At the PBE level, trigonal CN$_2$Nb$_2$W in P3m1 (+1.6% uniaxial deformation along [0001]) shows a unit-cell parameter a of 2.940 Å, a cell parameter along the c axis of 8.778 Å, a crystallographic density D$_{x}$ of 10.35 g/cm^3, an avg. NN distance r$_{NN}$ of 2.215 Å, a shortest Nb nearest-neighbour distance of 2.226 Å and a longest Nb–neighbour distance in the first coordination sphere of 2.295 Å.
According to PBEsol, MgCd2ZnSe4 in P3m1 (remark: without LO-TO splitting) has a highest-frequency Γ mode without LO–TO splitting of 299 cm-1.
According to r²SCAN, intermetallic MoAl$_{2}$ in Fm$\bar{3}$m (remark: doubtful) has a V/N of 18.8 Å^3/atom.
At the PBEsol level, MgAs$_{2}$O$_{6}$ in Cmmm shows a calculated E$_{g}$ (direct) of 0.221 eV.
According to PBEsol, intermetallic MnBi in P6$_{3}$/mmc (-1.2% (0001) biaxial strain) has a unit-cell parameter a of 4.161 Å, a cell parameter along the c axis of 5.693 Å, a crystallographic density D$_{x}$ of 10.27 g/cm^3, an avg. NN distance r$_{NN}$ of 2.792 Å, a shortest Mn nearest-neighbour distance of 2.792 Å and a longest Mn–neighbour distance in the first coordination sphere of 2.846 Å. In experiments on unstrained MnBi (NiAs type, P63/mmc), a = 4.309, c = 6.132 Å and the density is 9040 kg/m³.
At the PBE level, manganese bismuth chloride (Mn$_{2}$BiCl) in P3m1 (pressurized to 1.5 GPa) (remark: doubtful: differences from other cells or methods may come from unequal k-meshes, smearings or other settings) shows a maximum site-projected spin moment of 4.047 μB.
At the r²SCAN level, Ni in Im$\bar{3}$m (remark: doubtful: it includes the strain energy of another functional's geometry) shows an energy relative to fcc of 110.4 meV/atom.
At the PBEsol level, ordered Sn$_{0.25}$Si$_{0.75}$ in R3m (cell parameters taken from GeSi$_{3}$) shows an electronic DOS g(E$_{F}$) of 0.079 states/eV per atom.
At the MEAM (force field) level, intermetallic Fe$_{4}$Co$_{3}$Ni in Im$\bar{3}$m ([111] axis strained uniaxially by -1%) shows a strain energy of 1.363 meV/atom and a uniaxial normal stress (compression negative) of -3.817 GPa.
According to GFN1-xTB (tight binding), TaSi$_{3}$C$_{4}$ in P3m1 has a softest optical mode frequency at q = 0 (negative if unstable) of 79.53 cm-1.
According to LDA, a 2D sheet of chromium iodide (CrI$_{3}$) has an E$_{form}$ of -0.74 eV atom⁻¹.
At the PBEsol level, platinum silicide (Pt$_{2}$Si) in P6$_{3}$/mmc (pressurized to 10 GPa) shows a V/N of 13.9 Å^3/atom. Measurements on Pt2Si (I4/mmm) at ambient pressure find a volume of 15.49 Å³/atom (diffraction).